crystal, symmetry, functional, result, experiment
AsBaCsS₄, #62, r2SCAN+rVV10 shifted to the HSE06 gap, refractive index at 589 nm for light polarized along a 2.16; refractive index along the b axis at 589 nm 2.24; nc(589 nm) 2.20, -
AgCs₂H₃, #15, r2SCAN shifted to the HSE06 gap, n(589 nm) at 26° from the a axis 1.87; n(589 nm) at 55° from c 1.90; refractive index along the b axis at 589 nm 1.92, -
Mg₂S₈VY₃, #166, r2SCAN shifted to the HSE06 gap, ordinary refractive index at 589 nm 2.35; nc(589 nm) 2.42, -
Tl2U3TiO12, R-3m, r2SCAN shifted to the HSE06 gap with spin–orbit coupling, ordinary refractive index at 589 nm 2.17; nc(589 nm) 2.20, -
AlAsO4, I41md, r2SCAN shifted to the HSE06 gap, ordinary refractive index at 589 nm 1.91; nc(589 nm) 1.97, "AlAsO4 (alarsite, P3121): refractive index = 1.596 (at 589 nm, in the basal plane); AlAsO4 (alloy, P42/mnm): refractive index = 1.95 (at 589 nm, along c)"
beta-strontium imide, -, r2SCAN shifted to the HSE06 gap, refractive index at 589 nm for light polarized along a 2.03; refractive index along the b axis at 589 nm 2.11; nc(589 nm) 2.11, -
K4Sm3NpS8, R-3m, r2SCAN+rVV10 shifted to the HSE06 gap, ordinary refractive index at 589 nm 2.56; nc(589 nm) 2.15, -
AgBaLaSSe₂, #63, r2SCAN+rVV10 shifted to the HSE06 gap, refractive index at 589 nm for light polarized along a 2.73; refractive index along the b axis at 589 nm 2.68; nc(589 nm) 2.68, -
Ba3Ga2O6, I4/mmm, r2SCAN shifted to the HSE06 gap, ordinary refractive index at 589 nm 2.08; nc(589 nm) 2.00, -
C₂₂H₁₆Cl₄CuS₁₈, #2, r2SCAN+rVV10 shifted to the HSE06 gap, "refractive index at 589 nm for light polarized nearly perpendicular to the ab plane 1.42; n (λ = 589 nm, E at 35° to b) 1.82; n(589 nm) at 14° from the a axis 2.68", -
C₃H₅N₁₃O₂, #15, r2SCAN+rVV10 shifted to the HSE06 gap, n(589 nm) at 7° from c 1.69; refractive index along the b axis at 589 nm 1.83; refractive index nearly perpendicular to (100) at a wavelength of 589 nm 1.96, -
Br₄CaNaTl, #74, r2SCAN+rVV10 shifted to the HSE06 gap, refractive index at 589 nm for light polarized along a 1.91; refractive index along the b axis at 589 nm 1.89; nc(589 nm) 1.89, -